DFT results

## stishovite (SiO2) (P42/mnm), (110) surface, 11.9 Å film
HSE06@PBE results
calculated E_g^dir: 5.985 eV
observed: bulk SiO2 (P42/mnm): optical gap = 8.75 eV (single crystal, 290 K, optical absorption threshold)

## Zn₃S₂Se (100) surface (Imm2), 9.6 Å film
DFT (PBEsol) results
calculated E_g^dir: 2.173 eV